First-principles data

## rhombohedral MoTi₃C₄ (R3̄m)
SevenNet-0 (machine-learned potential) results
elastic stiffness coefficient c44: 149.9 GPa
polycrystalline Poisson's ratio ν (Hill average): 0.306
longitudinal sound speed in the polycrystalline material: 8.688 km/s
shear sound speed (polycrystalline): 4.589 km/s
Debye temperature from elastic wave velocities: 703.6 K

## trigonal Cd₇CaO₈ (P3m1)
r2SCAN results
lowest Γ-point phonon frequency excluding acoustic modes (imaginary reported as negative): 46.09 cm-1

## monoclinic GaAlIn₄N₆ (Pm), +2% uniaxial deformation along [100], cell otherwise fixed
DD-r²SCANH results
computed energy band gap: 1.31 eV

## 2H-WSe2 (P63/mmc), -3% uniaxial strain along [11-20]
r²SCAN+D3(BJ) results
length of lattice vector c: 13.14 Å
density: 9.394 g/cc
average nearest-neighbor distance: 2.515 Å
distance from selenium to the closest atom in its first coordination shell: 2.515 Å
d_max from Se to its first coordination shell: 2.538 Å
average transverse strain: 0.534 %
observed: unstrained WSe2 (2H, P63/mmc): density = 9.35 g/cm³; unstrained WSe2 (hexagonal, P63/mmc): a = 3.28, c = 12.98 Å

## tetragonal CdMgBe₂Se₄ (I4̄)
mBEEF results
me*: 0.24 mₑ

## trigonal SrBa₂As₂ (P3̄m1)
HSE06 results
ΔEf: -1.21 eV atom⁻¹

## trigonal Ti₆O (P3̄1m), uniaxial strain ∥ [112̄0]: +1%
HSE06 results
V/N: 15.1 A^3/atom
observed: unstrained Ti6O (P-31m): volume = 15.43 Å³/atom (diffraction)

## monoclinic TiZr₂S₆ (C2/m)
rVV10 results
remark: without LO-TO splitting
ω_max(Γ): 332 cm-1

## orthorhombic lead metavanadate (C222)
PBEsol results
V/N: 14.6 A^3/atom

## InAlSb2 (R3m), -0.8% uniaxial strain along [11-20]
r2SCAN results
V/N: 32.1 A^3/atom

## monoclinic Zr₃Te₄Se₂ (Cm)
LDA results
ΔEf: -1.09 eV atom⁻¹

## rhombohedral InCu₂TlCl₆ (R3̄)
LDA results
V/N: 25.3 A^3/atom